Simulation summary

Formula  Space group  System  lab value  Method  Result
spinel MnFe2O4  -  element: Mn  MnFe2O4 (Fd-3m): band gap = 1.5 eV (nanostructure, 6 nm, diffuse reflectance)  PBEsol+U+V (U and V by linear response)  energy gap at the PBEsol+U+V level 1.96 eV
TlMnBr3  Pnma, No. 62  -  -  r2SCAN+U  mean atomic volume 29.5 Å^3/atom
CuCl2  Pnnm  -  -  r2SCAN+rVV10  B0 26 GPa
Y7Te8Br5  Cm, No. 8  -  -  r2SCAN+rVV10  mean atomic volume 37.6 Å^3/atom
Li2MnSiO4  Pc, No. 7  -  -  DFT-PBE  maximum atomic magnetic moment μ_max 3.90 μ_B; magnetic polarization J 0.00 T; energy advantage of parallel spin alignment over the best alternative arrangement -11 meV per magnetic atom
Ba4Fe3PtO12  Im-3  -  -  DFT-PBE  mass density 7.16 g/cm³; crystal binding energy relative to isolated atoms 5.05 eV per atom; N(EF) 0.12 per eV per atom
LuAsO4  Cmcm  -  -  DFT-PBE  mass density 6.65 g/cm³; formation energy with respect to competing phases 66 meV atom⁻¹; crystal binding energy relative to isolated atoms 5.53 eV per atom
Cd3FeSe4  P-4m2, No. 115  -  -  DFT-r2SCAN  maximum atomic magnetic moment μ_max 3.37 μ_B; magnetic polarization J 0.00 T